DFT results

- In2TeS in Fmmm, No. 69, P = 2 GPa: DFT (PBEsol) theoretical bandgap 0.0 eV
- CdTi4P4S in I4/mmm, No. 139, P = 16 GPa: PW91 theoretical bandgap 0.0 eV
- Fe3CoPtNi in P3m1, No. 156, -2.25% (0001) biaxial strain: DFT (PBE) theoretical bandgap 0.0 eV
- MgHgH3F in Amm2, at 2 GPa: GLLB-SC theoretical bandgap 1.2 eV
- rhombohedral BiFeO3, P = 2.5 GPa: LAK theoretical bandgap 2.1 eV
- WMoO4 in P-6m2, No. 187, under biaxial strain of -3% in the (0001) plane, other dimensions fixed: GW (G₀W₀@PBE) theoretical bandgap 1.8 eV
- InGa2Al5N8 in P-42m, No. 111: PBE0@PBE theoretical bandgap 4.2 eV
- GaAlN2 in R3m, No. 160, ε = +1.5% along [11-20], all other strain components zero: PBE0@PBE theoretical bandgap 4.5 eV
- HfTi2SiO8 in Pmmm: B3LYP theoretical bandgap 3.1 eV
- VTiCN in R3m, No. 160, ε = +2% along [1-100], all other strain components zero: RPBE theoretical bandgap 0.0 eV
- PbSnO3 in I4/m, No. 87: r2SCANh theoretical bandgap 2.5 eV; vs measured: PbSnO3 (Fd-3m): band gap 2.8 eV (powder, UV-vis diffuse reflectance)
- Pb3TiO5 in I4/mcm, No. 140: HSE06 hybrid DFT theoretical bandgap 2.6 eV
- CsPbBr2Cl in P4/mmm, No. 123: HSE06 hybrid DFT theoretical bandgap 1.9 eV; vs measured: CsPbBr2Cl (phase not stated): band gap 2.57 eV (polycrystal)
- BaSrZrTiO6 in F-43m: r2SCAN meta-GGA theoretical bandgap 2.9 eV
- β-GaAlO3, strained +5.4% in shear between [010] and [001]: HSE06@PBE theoretical bandgap 5.2 eV; vs measured: GaAlO3 (alloy, R-3c): band gap 6.45 eV (film, XPS energy-loss onset)
- CoPd2Ni in Cm, No. 8: DFT (PBEsol) theoretical bandgap 0.0 eV
- Bi2Sb2Se3Te3 in Cm, No. 8, P = 1.5 GPa: HSE06@PBE theoretical bandgap 0.4 eV
- molybdite (MoO3), strained +1.8% in shear between [010] and [100]: PBE0@PBE theoretical bandgap 4.0 eV; vs measured: unstrained MoO3 (Pnma): optical gap 3.05 eV (direct edge, optical spectra)
- SiGe5N8 in Pm, No. 6, -0.8% (001) biaxial strain: PBE+D3(BJ) theoretical bandgap 2.7 eV
- MgGePBi in R3m, No. 160, ε_[1-100] = -1.6%, uniaxial: PBE+SOC theoretical bandgap 0.0 eV
- HfGeO4 in P-4m2, No. 115: HSE06 hybrid DFT theoretical bandgap 2.6 eV
- w-BN: B3PW91 theoretical bandgap 7.0 eV; vs measured: BN (h-BN, P63/mmc): band gap 6.1 eV
- anatase HfO2 in I4_1/amd, No. 141, +0.5% (001) biaxial strain: HSE06@PBE theoretical bandgap 6.2 eV; vs measured: unstrained HfO2 (amorphous): band gap 5.7 eV (electron energy loss spectroscopy)
- Mg2AsI in P3m1, No. 156: GW (G₀W₀@PBE) theoretical bandgap 2.5 eV
- FeSe in Cmme, No. 67, under biaxial strain of +1.5% in the (001) plane, other dimensions fixed: r2SCAN meta-GGA theoretical bandgap 0.0 eV
- Ge4SnSiN8 in R3m, No. 160: r2SCAN meta-GGA theoretical bandgap 2.1 eV
- MgCdSSe in P3m1, No. 156, -2.4% (10-10) biaxial strain: vdW-DF-cx theoretical bandgap 1.5 eV
- LiFe6SnGe3 in R3m, No. 160, -2.4% (0001) biaxial strain: MS2 theoretical bandgap 0.0 eV
- W2SSe3 in Pmn21, -2.25% biaxial strain in the (001) plane, other dimensions held: PBE+D3(BJ) theoretical bandgap 0.8 eV
- M-YTaO4 in C2/c, No. 15: SCAN theoretical bandgap 4.5 eV; vs measured: band gap 5.0 eV (transmittance)
- NbWSn2S8 in Cm, +1% uniaxial strain along [100]: optB88-vdW theoretical bandgap 0.0 eV
- La4CuAlO8 in C2/m, No. 12: r2SCANh theoretical bandgap 1.2 eV